According to DFT-PBEsol, SrPd3Au2 (P6/mmm) has a formation energy of -0.46 eV/atom.
In the lab, C6H10N2O4 (Ibam) shows a = 8.251, b = 12.409, c = 7.026 Å (293 K, diffraction, on the paper's own axes). At the r²SCAN+D3(BJ) level, C6H10N2O4 (Ibam) (at 3 GPa) shows a lattice constant a of 8.134 Å, a lattice constant b of 12.06 Å, a lattice constant c of 6.414 Å, a density of 1.839 g/cm³, a mean distance to the nearest neighbour of 1.124 Å and a shortest distance from H to its first shell of neighbours of 1.031 Å.
According to PET-MAD-S 1.6 (machine-learned potential), Zr2Sn (#129) has a formation energy of -0.55 eV/atom.
According to DFT-r2SCAN, Au5Ag4Sb (P3m1) (at 4 GPa) has a lattice constant a of 4.493 Å, a lattice constant c of 11.30 Å, a density of 12.93 g/cm³, a mean distance to the nearest neighbour of 2.717 Å, a shortest distance from Sb to its first shell of neighbours of 2.769 Å and a longest distance from Sb to its first shell of neighbours of 3.249 Å.
At the PBEsol+DMFT level, SrPb3V2O8 (#38) (in the unit cell of Ba3SrV2O8) shows a calculated band gap of 0.00 eV.
According to HSE03, Na2Se5 (#12) ([001], [010] shear strain component = +0.75%) has an onset of strong absorption (10 per μm) of 1.793 eV, a reflectance at 589 nm of 39.05 %, a refractive index at 589 nm of 4.147, an extinction coefficient at 589 nm of 0.849, a refractive index at 193 nm of 1.437 and an extinction coefficient at 193 nm of 1.192.
According to DFT-HSE06, LaAu2GaO4 (#12) has a calculated smallest direct gap of 2.188 eV.
According to r²SCAN-L, TiCoPtAl (#51) (uniaxial [010] strain of -0.75%) has a density of states within about 0.2 eV of the Fermi level of 0.636 states/eV per atom.
At the DFT-PBEsol level, TiTa2W5 (Pm) shows a calculated band gap of 0.00 eV.
According to LC-ωPBE, COSe (R3m) (on the lattice of COS) has a calculated band gap of 10.32 eV.
At the DFT-HSE06 level, CsAgCdSe2 (#119) shows a formation energy of -0.82 eV/atom.
According to DFT-PBEsol, NiCr2S4 (#227) (remark: doubtful) has a volume of 15.5 Å³/atom.